Computed values

* C14 YOs2: PET-OMAD-S (machine-learned potential) mean atomic volume 17.5 Å3/atom
* orthorhombic BeS2 (#66), +4.5% biaxial strain in the (001) plane: PBEsol (remark: doubtful) ε(0) 8.1
* rhombohedral Si2CSn (#160), at 8 GPa: r²SCAN calculated electronic band gap 0.00 eV
* orthorhombic Pd3Pt3Si2 (#47), on the lattice of Pd3Ni3Si2: BLYP density of states within about 0.2 eV of the Fermi energy 0.265 states/eV per atom
* ordered GaSe0.25S0.75, sheet: HSE06@PBE (remark: doubtful) ionization potential (IP) 6.62 eV
* trigonal TaVMo (#156): r²SCAN+rVV10 E_form -0.06 eV atom⁻¹
* monoclinic ordered Ge0.375Si0.625 (#8), +2% uniaxial strain along [100]: PBE calculated electronic band gap 0.46 eV
* monoclinic Rb2MnVF8 (#13): PBE+U maximum spin magnetic moment on a single atom 3.860 μB
* SnS2 (P63/mmc): RPBE (remark: doubtful) density of states within about 0.2 eV of the Fermi energy 0.124 states/eV per atom
* MnBi2S4, sheet, +1% biaxial strain in its plane: AM05 ionization potential (IP) 5.46 eV
* B2 iron monoaluminide, at 5 GPa: PBEsol mean atomic volume 11.2 Å3/atom [expt.: FeAl (Pm-3m) at ambient pressure: volume = 12.32 Å³/atom (diffraction)]
* WMoS2Se2 (Pm), +3% biaxial strain in the (001) plane: rev-vdW-DF2 strain energy per atom 24.59 meV atom⁻¹, average in-plane stress (σxx + σyy)/2 (tensile > 0) 6.640 GPa
* trigonal ordered W0.5Mo0.5S2 (#164): PBE+D3(BJ) unit-cell edge length a 3.151 Å, cell length c 24.19 Å, crystallographic density Dx 6.516 g/cm³, mean nearest-neighbour distance 2.403 Å, distance from tungsten to the closest atom in its first coordination shell 2.407 Å, first-shell W bond distance (max.) 2.407 Å
* trigonal Mg4GeSiO8 (#156), +2.25% biaxial strain in the (10-10) plane: PBEsol cell length c 4.980 Å, crystallographic density Dx 3.502 g/cm³, mean nearest-neighbour distance 1.818 Å, distance from magnesium to the closest atom in its first coordination shell 2.040 Å, first-shell Mg bond distance (max.) 2.323 Å, perpendicular strain ε⊥ along the (10-10) normal -1.615 %
* monoclinic C2SiN4 (#9), +2.25% shear strain between [010] and [001]: PBE (remark: doubtful) hole effective mass (harmonic mean over directions) 1.118 m0
* tetragonal Ba2Cu3O4Cl2 (#139): LDA E_form -1.76 eV atom⁻¹
* MoPt2-type VNi2, at 4.5 GPa: TPSS density of states within about 0.2 eV of the Fermi energy 0.867 states/eV per atom, Fermi-surface average of vF 3.456 10⁵ m/s
* trigonal Ta2WMoSe8 (#156): LDA density of states within about 0.4 eV of the Fermi energy 0.360 states/eV per atom
* monoclinic In4ClSe2S (#8): MACE-MPA-0 (machine-learned potential) (remark: without LO-TO splitting) highest-frequency Γ mode without LO–TO splitting 266 cm⁻¹
* rhombohedral Sc3In3GaN7 (#160): PET-OMAD-S (machine-learned potential) compression modulus 190 GPa
* trigonal Pt2Au (#164): PBE crystallographic density Dx 19.92 g/cm³, mean nearest-neighbour distance 2.822 Å, unit-cell edge length a 2.828 Å, cell length c 7.064 Å, ⟨d⟩ from the Au site to its 12 NNs 2.859 Å
* zinc selenide: PBE E_form -0.71 eV atom⁻¹ [expt.: formation enthalpy = -163 kJ/mol, or -0.8447 eV/atom (298 K)]
* cubic perovskite strontium zirconate: RPBE VRH shear modulus G 87.69 GPa, modulus of elasticity (Hill average) 218.3 GPa, single-crystal elastic constant C11 286.3 GPa, single-crystal elastic constant C12 70.61 GPa, single-crystal elastic constant C44 76.34 GPa [expt.: SrZrO3 (perovskite, Pnma): Young's modulus = 170 GPa]
* Pb2SnTiO6 (P4mm): GW (G0W0@PBE) calculated direct band gap 3.485 eV
* hexagonal zirconium carbide (#186): PBEsol E_form -0.27 eV atom⁻¹ [expt.: ZrC (Fm-3m): formation enthalpy = -47.8 kcal/mol, or -1.04 eV/atom]
* hexagonal dinickel germanide (#194): BLYP mean atomic volume 12.7 Å3/atom
* monoclinic YSc2Al3N6 (#8): PBEsol hole effective mass (harmonic mean over directions) 0.539 m0
* PdNi3Si4 (Pm), +1% biaxial strain in the (100) plane: GFN1-xTB (tight binding) (remark: doubtful: it relaxed to a cell whose proportions differ from the given one's by over 8%) strain energy per atom 1.162 meV atom⁻¹, average in-plane stress (σxx + σyy)/2 (tensile > 0) 1.033 GPa
* trigonal ScAl3O6 (#164), -1% biaxial strain in the (0001) plane: PBEsol mean atomic volume 9.6 Å3/atom
* tetragonal Mn2AuIn (#123): PBEsol crystallographic density Dx 10.80 g/cm³, mean nearest-neighbour distance 2.727 Å, unit-cell edge length a 3.339 Å, cell length c 5.812 Å, ⟨d⟩ from the In site to its 10 NNs 2.848 Å
* trigonal In2AlSb3 (#156): PBE (remark: doubtful) single-crystal elastic constant C44 18.92 GPa, isotropic Poisson ratio (VRH) 0.304, calculated Vickers hardness (empirical relation) 2.743 GPa, polycrystalline longitudinal elastic wave velocity vl 3.587 km/s, polycrystalline transverse sound velocity 1.903 km/s, Debye temperature from elastic constants 194.8 K
* cubic LiZrAu2 (#225), at 2 GPa: PET-MAD-S 1.6 (machine-learned potential) mean atomic volume 17.7 Å3/atom